Computed values

Within SevenNet-0 (machine-learned potential), HfZr3O8 (P4/mmm) (at 7.5 GPa) is found to have a volume per atom of 10.9 Å^3/atom.
Al2TaNbO8 (Cm, No. 8) was studied in PBE, where its volume per atom equals 12.1 Å^3/atom.
Within PET-OMat-S (machine-learned potential), Mn2AgZn (P4/mmm, No. 123) (remark: not the ground state) is found to have a volume per atom of 15.1 Å^3/atom.
HfGe5N8 (I-4, No. 82) was studied in PET-MAD-S 1.6 (machine-learned potential), where its volume per atom equals 11.9 Å^3/atom.
Within PBEsol, Ba2FeVO6 (Pmm2, No. 25) (-1.5% biaxial strain in the (100) plane) is found to have a volume per atom of 12.0 Å^3/atom.
cubic perovskite calcium hafnium oxide (Pm-3m, No. 221) was studied in CHGNet 0.3.0 (machine-learned potential), where its volume per atom equals 13.8 Å^3/atom.
simple cubic elemental antimony (at 0.5 GPa) was studied in PBE, where its volume per atom equals 29.9 Å^3/atom. When Sb (Pm-3m) at ambient pressure is measured, the volume is 31.55 Å³/atom (diffraction).
CuAu-I GaAlAs2 (-1% biaxial strain in the (001) plane) was studied in LDA, where its volume per atom equals 21.9 Å^3/atom.